Computed values

| Formula | Symmetry | System | Functional | Result | lab value |
|---|---|---|---|---|---|
| Sc2InGaO6 | R3 | +2% biaxial strain in the (11-20) plane, other dimensions held | DFT-PBEsol | average nearest-neighbour interatomic distance 2.036 Å; distance from oxygen to the closest atom in its first coordination shell 1.975 Å; maximum first-shell bond length around oxygen 2.293 Å | - |
| CoFe$_2$Ni | Pmm2 | lattice parameters set to CoPd$_2$Ni values | DFT-PBE | total magnetic moment per atom 1.98 Bohr magnetons per atom | - |
| ordered V$_3$Ge$_{0.5}$Si$_{0.5}$ | Pm$\bar{3}$ | +1.2% axial strain in the [001] direction | DFT-PBE | density ρ 6.352 g/cm^3; average nearest-neighbour interatomic distance 2.389 Å; distance from silicon to the closest atom in its first coordination shell 2.626 Å; maximum first-shell bond length around silicon 2.648 Å; strain averaged over the two transverse directions -0.407 % | - |
| Pt$_3$Fe | P4/mmm | +1.2% isotropic strain within the (001) plane | MEAM (force field) | cell volume per atom 14.3 A^3/atom | unstrained Pt3Fe (Pm-3m): volume = 14.42 Å³/atom (diffraction) |
| ordered Hf$_{0.75}$Zr$_{0.25}$O$_2$ | Cmmm | 2.5 GPa | DFT-r2SCAN | cell parameter a 7.117 Å; cell parameter along the b axis 10.07 Å; cell parameter along the c axis 3.559 Å; density ρ 9.830 g/cm^3; average nearest-neighbour interatomic distance 2.174 Å; distance from zirconium to the closest atom in its first coordination shell 2.189 Å | - |
| alpha-NaS | - | - | DFT-r2SCAN | calculated electronic band gap 1.23 eV | - |
| LuAlZrO$_5$ | Amm2 | 6 GPa | DFT-r2SCAN | cell volume per atom 12.7 A^3/atom | - |
| ordered InSe$_{0.75}$S$_{0.25}$ | P3m1 | -1% axial strain in the [1$\bar{1}$00] direction | HSE06@PBE | calculated E$_g$ (direct) 1.092 eV | - |